According to GGA-PBEsol, orthorhombic Ni$_3$Ta (space group No. 59) (-1.2% strain applied along the [001] axis) has a V/N of 11.8 A^3/atom. In the lab, unstrained Ni3Ta (Pmmn) shows a volume of 12.34 Å³/atom (diffraction).